Calculated properties

[BLYP] C54 TiSi2 (space group Fddd): bulk modulus = 116 GPa; vs experiment: bulk modulus = 148.9 GPa (single crystal, Hill average of Nakamura's measured elastic constants)
[r2SCAN+D4] α-BeH2: bulk modulus = 28 GPa
[HSEsol, Reuss's bound, as under hydrostatic pressure] 1T-TiSe2 (space group P-3m1): bulk modulus = 23 GPa
[DFT-LDA] grossular (Ca3Al2Si3O12): bulk modulus = 177 GPa; vs experiment: bulk modulus = 168 GPa (grossular garnet, adiabatic)
[OFR2] rhombohedral Bi2Se3 (space group R-3m): bulk modulus = 30 GPa; vs experiment: bulk modulus = 32.9 GPa (powder, equation-of-state fit)
[MS2] alpha-BiB3O6: bulk modulus = 50 GPa; vs experiment: bulk modulus = 38 GPa (high-pressure powder XRD)
[r2SCAN+D3] B20 CoSi (space group P2_13): bulk modulus = 257 GPa; vs experiment: bulk modulus = 207 GPa
[r2SCAN+D3] CoF2 (space group P4_2/mnm) (remark: D3 may have made this false): bulk modulus = 121 GPa; vs experiment: bulk modulus = 102 GPa
[vdW-DF3-opt2] B2 YMg: bulk modulus = 42 GPa; vs experiment: bulk modulus = 42 GPa (Voigt average from measured stiffnesses)
[RPBE] CdSb (space group Pbca): bulk modulus = 33 GPa
[HSE06+D3, Reuss's bound, as under hydrostatic pressure] O'3-NaNiO2 (space group C2/m): bulk modulus = 138 GPa; vs experiment: bulk modulus = 119.6 GPa (monoclinic Jahn-Teller distorted layered, 290 K, high-pressure neutron powder diffraction)
[r2SCAN+D3, Reuss's bound, as under hydrostatic pressure] BaFeSi4O10 (space group P4/ncc) (remark: D3 may have made this false): bulk modulus = 86 GPa; vs experiment: bulk modulus = 62 GPa (gillespite I (tetragonal), single crystal, isothermal, static compression)
[r²SCAN] hcp Gd (space group P63/mmc): bulk modulus = 38 GPa; vs experiment: bulk modulus = 38.3 GPa
[AM05] ReO3-type ScF3: bulk modulus = 93 GPa; vs experiment: bulk modulus = 61 GPa (290 K, neutron powder diffraction)
[PBE, Reuss's bound, as under hydrostatic pressure] CuSe3Br (space group Pmna): bulk modulus = 13 GPa
[r2SCAN, Reuss's bound, as under hydrostatic pressure] brucite Mg(OH)2: bulk modulus = 46 GPa; vs experiment: bulk modulus = 46 GPa (Brillouin scattering)
[r²SCAN] Tl (space group P63/mmc): bulk modulus = 32 GPa; vs experiment: bulk modulus = 35.9 GPa (hcp)
[PET-MAD, Reuss's bound at 300 K, on a structure that the potential relaxed and DFT didn't] pyrite FeS2 (space group Pa-3): bulk modulus = 150 GPa; vs experiment: bulk modulus = 142.7 GPa (pyrite, 298 K, adiabatic, from single-crystal constants)
[RPBE, Reuss's bound, as under hydrostatic pressure] PbAlO(BO3) (space group Pnma): bulk modulus = 56 GPa
[r2SCAN0] A15 Cr3Si: bulk modulus = 108 GPa
[r2SCAN+U, under hydrostatic pressure] Mn3O4 (space group I4_1/amd): bulk modulus = 140 GPa; vs experiment: bulk modulus = 132.6 GPa (synchrotron X-ray diffraction to 7.2 GPa)
[SCAN] β-NaBH4 (space group P4_2/nmc): bulk modulus = 25 GPa; vs experiment: bulk modulus = 22.2 GPa (tetragonal)
[HSE] karrooite (MgTi2O5) (space group Cmcm): bulk modulus = 183 GPa; vs experiment: bulk modulus = 158 GPa (karrooite (pseudobrookite type), disordered cations, K' fixed at 4, high-pressure X-ray diffraction)
[r²SCAN] Be (space group P6_3/mmc): bulk modulus = 125 GPa; vs experiment: bulk modulus = 114.3 GPa (single crystal, 300 K, Reuss value from measured single-crystal elastic constants)
[r²SCAN] CeCoIn5 (space group P4/mmm): bulk modulus = 65 GPa; vs experiment: bulk modulus = 72.8 GPa
[r²SCAN] eulytite-type Bi4Ge3O12: bulk modulus = 57 GPa
[DFT-LDA] Cu3SbSe4 (space group I-42m): bulk modulus = 77 GPa
[vdW-DF-cx, Reuss's bound, as under hydrostatic pressure] magnesite (MgCO3): bulk modulus = 104 GPa; vs experiment: bulk modulus = 113.8 GPa (calcite type, 298 K, adiabatic, Hill average from measured single-crystal stiffnesses, ultrasonic pulse)
[BEEF-vdW] hcp Tm (space group P63/mmc): bulk modulus = 48 GPa; vs experiment: bulk modulus = 44.5 GPa (hcp, 300 K)
[AM05] rock-salt LiBr (space group Fm-3m): bulk modulus = 25 GPa; vs experiment: bulk modulus = 23.8 GPa (rocksalt, 293 K)
[PBE0] scheelite-type BaWO4: bulk modulus = 60 GPa; vs experiment: bulk modulus = 57 GPa
[LAK] tetragonal WSi2 (space group I4/mmm): bulk modulus = 232 GPa; vs experiment: bulk modulus = 222 GPa